monoclinic As1 Ir2 Sb1 Te2 (P2$_1$) by r2SCAN meta-GGA → volume 21.2 Å³/atom
monoclinic Al2 Ga4 S5 Se1 (Cm) by PET-MAD-S 1.6+D3(BJ) (machine-learned potential) → volume 22.0 Å³/atom
orthorhombic Ag1 Au3 La6 (Amm2) by MACE-MPA-0 (machine-learned potential) → volume 29.2 Å³/atom
Sc2Co3Cu3Au (Cm) by DFT (PBEsol) → volume 13.4 Å³/atom
orthorhombic mercuric selenide (Pmn2$_1$) by HSE06 hybrid DFT → volume 27.8 Å³/atom; vs expt.: HgSe (F-43m): volume 28.07 Å³/atom (diffraction)
tetragonal As1 F5 Fr2 O1 (I4mm) by PET-MAD-S 1.6 (machine-learned potential) → volume 21.1 Å³/atom
monoclinic Pt2 Rh3 Ru2 (C2/m) by BEEF-vdW → volume 14.6 Å³/atom
monoclinic Br5 P1 Sr4 (C2/m) by r2SCAN meta-GGA → volume 36.0 Å³/atom
monoclinic Pb4 Se4 Sn3 Te4 Zn1 (C2/m) by DFT (PBEsol) → volume 29.0 Å³/atom
cubic Ir1 Zr3 (Pm-3n) by r2SCAN meta-GGA → volume 19.7 Å³/atom; vs expt.: Ir1 Zr3 (I-42m): volume 20.59 Å³/atom (diffraction)
cubic Ag1 Au1 Ca1 In1 (F-43m) by PET-OMAD-S (machine-learned potential) → volume 20.5 Å³/atom
La2FeGaC (P4/mmm) by MACE-MPA-0 (machine-learned potential) → volume 21.0 Å³/atom